Calculated properties

Task: estimate the DFT (r2SCAN) result for NbNiSi2 [P4/nmm, no. 129].
Answer: mean atomic volume 13.7 Å³/atom

Task: estimate the DFT (r2SCAN) result for cubic Laves phase PrPt2.
Answer: mean atomic volume 19.7 Å³/atom
Experiment gives it a volume of 19.09 Å³/atom (diffraction).

Task: estimate the r²SCAN+rVV10 result for InGa2Te3 [C2/m].
Answer: mean atomic volume 32.2 Å³/atom

Task: estimate the DFT (r2SCAN) result for Nb5W4 [I4/mmm, no. 139].
Answer: mean atomic volume 16.9 Å³/atom

Task: estimate the hybrid DFT (HSE06) result for RbLuBeF6 [P21/m, no. 11].
Answer: mean atomic volume 13.7 Å³/atom

Task: estimate the DFT (r2SCAN) result for Sc4Pd2In5 [P2/m, no. 10].
Answer: mean atomic volume 21.3 Å³/atom

Task: estimate the r²SCAN+U+rVV10 result for VWO5 [P4/n].
Answer: mean atomic volume 12.9 Å³/atom

Q: What does r²SCANh give for inverse spinel dizinc stannate [Imma, no. 74]?
A: The mean atomic volume is 11.5 Å³/atom.

Task: estimate the DFT (PBEsol) result for Sc2CoCuSn2 [Pmc21, no. 26].
Answer: mean atomic volume 17.8 Å³/atom

Task: estimate the DFT (PBEsol) result for ScHfSn [P63/mmc].
Answer: mean atomic volume 21.0 Å³/atom

Task: estimate the r²SCAN+U result for CsGdCoO3 [Cmcm, no. 63].
Answer: mean atomic volume 18.6 Å³/atom

Task: estimate the DFT (r2SCAN) result for Mg2AlCr3S8 [R-3m].
Answer: mean atomic volume 18.8 Å³/atom

Task: estimate the DFT (r2SCAN) result for Th3Ru2Al4 [P-62m, no. 189].
Answer: mean atomic volume 21.1 Å³/atom

Q: What does DFT (r2SCAN) give for ZrPd [Cmcm, no. 63]?
A: The mean atomic volume is 19.0 Å³/atom.

Q: What does DFT (r2SCAN) give for Zr3GeN2 [P63/mmc, no. 194]?
A: The mean atomic volume is 14.5 Å³/atom.

Q: What does r²SCAN+rVV10 give for Cs12S3I5 [P-1]?
A: The mean atomic volume is 55.2 Å³/atom.

Q: What does DFT (r2SCAN) give for NiVO4 [C2/m]?
A: The mean atomic volume is 10.9 Å³/atom.

Task: estimate the r²SCAN+rVV10 result for As2Te2Se [R-3m, no. 166].
Answer: mean atomic volume 26.7 Å³/atom

Q: What does DFT (r2SCAN) give for Er2Ir3Si [R-3m, no. 166]?
A: The mean atomic volume is 17.0 Å³/atom.

Task: estimate the hybrid DFT (HSE06) result for cesium hexabromostannate(IV) [Fm-3m, no. 225].
Answer: mean atomic volume 38.5 Å³/atom

Q: What does DFT (r2SCAN) give for Ba3Tl4Pb7 [C2/m, no. 12]?
A: The mean atomic volume is 34.5 Å³/atom.

Task: estimate the DFT (r2SCAN) result for CdGaSbS [R3m, no. 160].
Answer: mean atomic volume 27.2 Å³/atom

Q: What does r²SCAN+rVV10 give for MgHgTe2 [P-4m2, no. 115]?
A: The mean atomic volume is 34.0 Å³/atom.

Q: What does DFT (r2SCAN) give for Ca5Ga2Bi [I4/mcm, no. 140]?
A: The mean atomic volume is 29.9 Å³/atom.

Q: What does DFT (r2SCAN) give for Na2ZnSnO4 [P2/m, no. 10]?
A: The mean atomic volume is 11.4 Å³/atom.

Task: estimate the DFT (r2SCAN) result for Fe5Cu4 [I4/mmm, no. 139].
Answer: mean atomic volume 11.8 Å³/atom

Task: estimate the HSEsol result for BaCaGa4O8 [P-31m, no. 162].
Answer: mean atomic volume 13.4 Å³/atom
Measurements on BaCaGa4O8 (Imm2) find a volume of 14.01 Å³/atom (293 K, diffraction).

Q: What does r²SCAN+rVV10 give for Pr2Er3Se6 [C2/m, no. 12]?
A: The mean atomic volume is 26.4 Å³/atom.

Task: estimate the r²SCAN+rVV10 result for β-plumbous oxide [Pbcm, no. 57].
Answer: mean atomic volume 19.2 Å³/atom
When it is measured, the volume is 19.22 Å³/atom (diffraction).

Q: What does DFT (r2SCAN) give for Na4Tl [I4/m, no. 87]?
A: The mean atomic volume is 30.4 Å³/atom.

Q: What does hybrid DFT (HSE06) give for Ag2ZnGeS4 [Pc, no. 7]?
A: The mean atomic volume is 21.9 Å³/atom.

Q: What does DFT (r2SCAN) give for Zr4TaC4 [I4/m]?
A: The mean atomic volume is 14.0 Å³/atom.